Calculated properties

formula & symmetry & case & theory & result & measured \\
\hline
rhombohedral Zr₃N & R3̄c & - & DFT (r2SCAN) & surface energy of the lowest termination of the easiest face 1.74 J/m²; work function of the lowest termination of the easiest face 3.68 eV & - \\
tetragonal Ag₃GeTe₄ & I4̄2m & (116) surface & r2SCAN+rVV10 & surface energy 0.4 J/m² & - \\
HfCoCu & Cmcm & - & DFT (r2SCAN) & volume 14 Å³ per atom & - \\
rhombohedral LiTlTi₄(PO₄)₆ & R3̄ & - & hybrid DFT (HSE06) & volume 13 Å³ per atom & - \\
rhombohedral Hf₂ZrC₂ & R3̄m & - & DFT (r2SCAN) & net magnetic moment 0.0 μB per atom & - \\
tetragonal Ca₇Ti₈SnO₂₄ & I4̄m2 & - & hybrid DFT (HSE06) & volume 11 Å³ per atom & - \\
hexagonal Er₂Zr₃Sn₄ & P6₃/mcm & - & DFT (r2SCAN) & volume 24 Å³ per atom & - \\
Ruddlesden-Popper barium orthostannate & - & (001) surface & band alignment (HSE06, as a correction to r2SCAN) & barrier for electrons from GaN by HSE06 2.82 eV; barrier for holes from GaN by HSE06 -1.66 eV; limiting barrier from GaN by HSE06 at the most stable face -1.66 eV & - \\
rhombohedral La₄N₃F & R3̄m & - & DFT (r2SCAN) & formation energy -1.9 eV per atom & - \\
Zr36GaGe17N18 & P-6m2 & - & DFT (r2SCAN) & volume 16 Å³ per atom & - \\
monoclinic SrYO & C2/m & - & r2SCAN+rVV10 & formation energy -2.1 eV per atom & - \\
anhydrite (calcium sulfate) & Cmcm & - & DD-r2SCANH & excess of the least direct gap over the band gap by DD-r2SCANH 0.52 eV & - \\
orthorhombic calcium hafnium sulfide & Pnma & - & DFT (r2SCAN) & volume 22 Å³ per atom & - \\
hexagonal Ti₂P & P6̄2m & - & DFT (r2SCAN) & net magnetic moment 0.0 μB per atom & - \\
2H-cadmium iodide & P3̄m1 & - & r2SCAN+rVV10 & shear modulus 9 GPa; Young's modulus 24 GPa & shear modulus = 8.51 GPa (CdI2 type, 298 K, Hill average of single-crystal elastic constants, Brillouin scattering) \\
cubic MgRh₃₁ & Pm3̄m & - & DFT (r2SCAN) & volume 14 Å³ per atom & - \\
PdRh2Se4 & C2/m & - & DFT (r2SCAN) & volume 19 Å³ per atom & - \\
tetragonal TmAgTe₂ & - & - & r2SCAN+rVV10 & density 7.76 g/cm³; energy above competing phases 2 meV/atom & density = 7.78 g/cm³ (tetragonal, AgGdTe2 type, X-ray) \\
orthorhombic Ca₃Ni₂Ga₃ & Cmcm & - & DFT (r2SCAN) & net magnetic moment 0.0 μB per atom & - \\
paraelectric antimony sulfoiodide & - & (101) surface & the study of adsorption in HSE06 (starting from r2SCAN+rVV10's structures) & adsorption energy of CO by HSE06 -0.07 eV & - \\
Bi2Ti4O11 & C2/m & Ca on Ti's site & the study of a defect (r2SCAN, against HSE06's band edges) & defect's formation energy in mid-gap, under the growth that favours it 2.21 eV & - \\
monoclinic MgNi₇B₁₆O₃₂ & C2 & - & r2SCAN+U & net magnetic moment 0.0 μB per atom & - \\
orthorhombic CrSI & Pmmn & - & r2SCAN+rVV10 & shear modulus 23 GPa; Young's modulus 55 GPa & - \\
cubic Li₄GaF₇ & F4̄3m & - & r2SCAN+rVV10 & depth of the self-trapped hole's level 4.78 eV; hole self-trapping energy 1.972 eV & - \\
YPdSn & Pnma & (101) surface & DFT (r2SCAN) & adsorption energy of whole H2S in r2SCAN -0.87 eV & - \\
tetragonal LiHgPS₄ & I4̄ & - & optB86b-vdW & density 3.76 g/cm³; energy above competing phases 16 meV/atom & - \\
ilmenite-type zinc metastannate & - & - & hybrid DFT (HSE06) & computed least direct gap 3.50 eV; computed band gap with spin-orbit coupling 3.43 eV; density 6.75 g/cm³; energy above competing phases 60 meV/atom & band gap = 3.7 eV (powder, optical absorption), optical gap = 3.7 eV (at an unstated temperature, by optical absorption) \\
tetragonal LiCuIn₂Te₄ & I4̄ & - & HSE06+D3 & net magnetic moment 0.0 μB per atom & - \\
tetragonal Ta₃Ge₂ & P4/mbm & - & DFT (r2SCAN) & bulk modulus 204 GPa & - \\
rhombohedral KAg & R3̄m & - & r2SCAN+rVV10 & barrier to sliding 0.27 meV/Å²; barrier to sliding, at the harder gap if there are two 0.27 meV/Å² & - \\
hexagonal ordered ZrSb₀.₅P₀.₅ & P6₃/mmc & - & DFT (r2SCAN) & density 6.53 g/cm³; energy above competing phases -103 meV/atom; cohesive energy 5.61 eV/atom; states at Fermi level 0.25 per eV per atom & - \\
orthorhombic magnesium indium oxide & Imma & - & DD-r2SCANH with spin-orbit coupling & computed band gap 4.1 eV & - \\